First-principles data

Within MACE-MPA-0 (machine-learned potential), Hf3Zr4Si (Pmm2) (remark: without LO-TO splitting) is found to have a highest Γ-point phonon frequency of 220 cm-1.

RbLaS2 (R-3m) was studied in DFT-PBEsol (remark: without LO-TO splitting), where its highest Γ-point phonon frequency equals 238 cm-1.

Within MACE-MPA-0 (machine-learned potential), MgSc2O4 (I4/mmm) (remark: without LO-TO splitting) is found to have a highest Γ-point phonon frequency of 861 cm-1.

Within PET-MAD-S 1.6+D3(BJ) (machine-learned potential), Al4P3As (Pm) (remark: without LO-TO splitting) is found to have a highest Γ-point phonon frequency of 437 cm-1.

Within MACE-MPA-0 (machine-learned potential), Zn3CS (P3m1) (remark: without LO-TO splitting) is found to have a highest Γ-point phonon frequency of 304 cm-1.

In2O3 (P-4m2) was studied in SevenNet-l3i5 (machine-learned potential) (remark: without LO-TO splitting), where its highest Γ-point phonon frequency equals 566 cm-1. When In2O3 (cubic bixbyite, Ia-3) is measured, the highest zone-centre phonon is 628 cm⁻¹ (powder, 300 K, Raman scattering).

Within PET-OMat-S (machine-learned potential), Pt3NiSi4 (P21/m) (remark: without LO-TO splitting) is found to have a highest Γ-point phonon frequency of 411 cm-1.

K4CdP2 (R-3m) was studied in DFT (LDA) (remark: without LO-TO splitting), where its highest Γ-point phonon frequency equals 356 cm-1. Measurements on it find a highest zone-centre phonon of 355 cm⁻¹ (powder, far-infrared absorption).

Within SevenNet-l3i5 (machine-learned potential), LaLuF6 (P2/m) (remark: without LO-TO splitting) is found to have a highest Γ-point phonon frequency of 448 cm-1.

Within SevenNet-l3i5 (machine-learned potential), Ti3Fe6Sn2C (P-3m1) (remark: without LO-TO splitting) is found to have a highest Γ-point phonon frequency of 861 cm-1.

PtNiCo2 (P4mm) was studied in DFT-PBEsol (remark: without LO-TO splitting), where its highest Γ-point phonon frequency equals 265 cm-1.

Within DFT-PBE, CdAgZn2 (Fm-3m) (remark: without LO-TO splitting) is found to have a highest Γ-point phonon frequency of 182 cm-1.

Within DFT-PBE, In3Ge2 (C2/m) (remark: without LO-TO splitting) is found to have a highest Γ-point phonon frequency of 126 cm-1.

GeSn2N4 (Pm) was studied in PET-OMAD-S (machine-learned potential) (remark: without LO-TO splitting), where its highest Γ-point phonon frequency equals 823 cm-1.

L12 PdNi3 was studied in DFT-PBEsol (remark: without LO-TO splitting), where its highest Γ-point phonon frequency equals 275 cm-1.

CdMnSeTe (R-3m) was studied in PET-OMat-S (machine-learned potential) (remark: doubtful: it relaxed to a cell whose proportions differ from the given one's by over 8%; without LO-TO splitting), where its highest Γ-point phonon frequency equals 167 cm-1.

Within PET-MAD-S 1.6 (machine-learned potential), B2 RuHf (remark: without LO-TO splitting) is found to have a highest Γ-point phonon frequency of 157 cm-1.

Within DFT-PBEsol, HfZrO4 (P-4m2) (remark: without LO-TO splitting) is found to have a highest Γ-point phonon frequency of 656 cm-1.

Within PW91, Bi5Sb3 (R3m) (remark: without LO-TO splitting) is found to have a highest Γ-point phonon frequency of 126 cm-1.

FePtPdNi (Pmmm) was studied in EAM (force field) (remark: without LO-TO splitting), where its highest Γ-point phonon frequency equals 254 cm-1.

Ga3Al3PSb5 (P3m1) was studied in PET-MAD-S 1.6 (machine-learned potential) (remark: without LO-TO splitting), where its highest Γ-point phonon frequency equals 375 cm-1.

antifluorite Li2Te (Fm-3m) (-4.5% uniaxial strain along [001], other dimensions held) was studied in DFT-PBEsol (remark: without LO-TO splitting), where its highest Γ-point phonon frequency equals 344 cm-1.

Ni2CN (P4/mmm) was studied in vdW-DF-C09 (remark: without LO-TO splitting), where its highest Γ-point phonon frequency equals 266 cm-1.

HfWSe2Te2 (P2/m) was studied in MACE-MPA-0 (machine-learned potential) (remark: without LO-TO splitting), where its highest Γ-point phonon frequency equals 193 cm-1.

Within DFT-PBE, In2GaAlO6 (P-6m2) (remark: without LO-TO splitting) is found to have a highest Γ-point phonon frequency of 695 cm-1.

Pb2ZrTiO6 (P4mm) (+2.4% biaxial strain in the (001) plane) was studied in PET-OMat-S (machine-learned potential) (remark: without LO-TO splitting), where its highest Γ-point phonon frequency equals 776 cm-1.

Within DFT-PBE, Na2TaNbO6 (R3) ((0001) in-plane biaxial strain of -0.75%) (remark: without LO-TO splitting) is found to have a highest Γ-point phonon frequency of 773 cm-1.

Within DFT-PBE, beta-Si3N4 (P63/m) (ε_[0001] = +0.5%, uniaxial) (remark: without LO-TO splitting) is found to have a highest Γ-point phonon frequency of 1023 cm-1. Experimentally, unstrained Si3N4 (P63/m) has a highest zone-centre phonon of 1047 cm⁻¹ (Raman).

Within SevenNet-0 (machine-learned potential), Li2NbBiO6 (R-3) (remark: without LO-TO splitting) is found to have a highest Γ-point phonon frequency of 695 cm-1.

Within PBE+D4, trigonal Te (P3121) (+2% biaxial strain in the (0001) plane) (remark: without LO-TO splitting) is found to have a highest Γ-point phonon frequency of 137 cm-1. When unstrained Te (crystalline tellurium (helical chains), P3121) is measured, the highest zone-centre phonon is 144 cm⁻¹ (Raman spectroscopy).

SiZr2TiO8 (I-4) was studied in SevenNet-0 (machine-learned potential) (remark: without LO-TO splitting), where its highest Γ-point phonon frequency equals 807 cm-1.

GaAl3As4 (Amm2) (ε_[100] = -3%, uniaxial) was studied in r2SCAN+D3(BJ)-ATM (remark: without LO-TO splitting), where its highest Γ-point phonon frequency equals 401 cm-1.